First-principles data

Task: estimate the PBEsol result for orthorhombic iron monoaluminide [Imma, No. 74].
Answer: lowest ω_opt(Γ) (< 0 if imaginary) 175.5 cm⁻¹

Task: estimate the SCAN result for orthorhombic Cs2PtP2 (cesium platinum phosphide) [Cmcm, No. 63].
Answer: m_e* 0.65 m_e

Task: estimate the PBEsol result for orthorhombic CdBe2S2Se [Imm2, No. 44].
Answer: lowest ω_opt(Γ) (< 0 if imaginary) 82.42 cm⁻¹, one-third of the trace of the high-frequency dielectric tensor 6.239 and n_avg (long-wavelength limit, mean over directions) 2.498

Q: What does SevenNet-0 (machine-learned potential) give for orthorhombic titanium [Fddd, No. 70] (remark: doubtful: it relaxed to a cell whose proportions differ from the given one's by over 8%)?
A: The mean atomic volume is 17.4 Å³ per atom.
In the lab, Ti (P63/mmc) shows a volume of 17.66 Å³/atom (diffraction).

Task: estimate the HSE06 result for orthorhombic K2CuCl (potassium copper chloride) [Cmcm, No. 63].
Answer: average DOS within approximately ±0.2 eV of the Fermi level 0.182 states/eV per atom

Q: What does PBEsol give for tetragonal MgBeSi2As4 [I-4, No. 82]?
A: The hole effective mass m_h* harmonically averaged over directions is 0.252 m_e, the Voigt–Reuss–Hill shear modulus is 38.22 GPa, the Young's modulus E in the Hill approximation is 97.30 GPa, the maximum zone-centre vibrational frequency of the computational cell is 479.1 cm⁻¹, the enthalpy of mixing ΔH_mix from the I-42d end members MgSiAs2 and BeSiAs2 is 45.49 meV atom⁻¹ and the Poisson's ratio ν_H in the Hill approximation is 0.273.

Q: What does PBEsol give for tetragonal YAg2Zn2 intermetallic [I4/mmm, No. 139] (+1.2% biaxial strain parallel to (110))?
A: The mean atomic volume is 18.9 Å³ per atom.

Task: estimate the PET-OMat-S+D3(BJ) (machine-learned potential) result for tetragonal InGa4P5 (indium gallium phosphide) [I-4m2, No. 119] (with the lattice vectors of InGa4As5).
Answer: lowest ω_opt(Γ) (< 0 if imaginary) 63.08 cm⁻¹

Q: What does LAK give for tetragonal CoNi2Zn3 intermetallic [P4/mmm, No. 123]?
A: The average DOS within approximately ±0.2 eV of the Fermi level is 0.427 states/eV per atom.

Q: What does PBEsol give for trigonal Ga5Al3P8 (gallium aluminum phosphide) [P3m1, No. 156] (with the lattice vectors of Ga5Al3As8)?
A: The computed band gap E_g is 1.10 eV.

Q: What does PBEsol give for orthorhombic CaLaCu intermetallic [Cmcm, No. 63]?
A: The compression modulus is 28 GPa.

Task: estimate the MACE-MPA-0 (machine-learned potential) result for cubic Zr2VMo intermetallic [Fm-3m, No. 225] (remark: not the ground state).
Answer: mean atomic volume 18.7 Å³ per atom

Q: What does PBEsol give for rhombohedral CsTlO2 (cesium thallium oxide) [R3m, No. 160]?
A: The m_e* is 0.30 m_e.

Task: estimate the r2SCAN result for orthorhombic BeCdO2 (beryllium cadmium oxide) [Pmn21, No. 31].
Answer: lowest ω_opt(Γ) (< 0 if imaginary) 71.96 cm⁻¹, one-third of the trace of the high-frequency dielectric tensor 4.407 and n_avg (long-wavelength limit, mean over directions) 2.099

Q: What does HSE06 give for triclinic zinc metasilicate [P-1, No. 2]?
A: The Debye temperature (elastic) is 416.2 K.

Q: What does LDA give for orthorhombic Ir2AgZn3 intermetallic [Cmmm, No. 65]?
A: The enthalpy of formation is -0.20 eV atom⁻¹.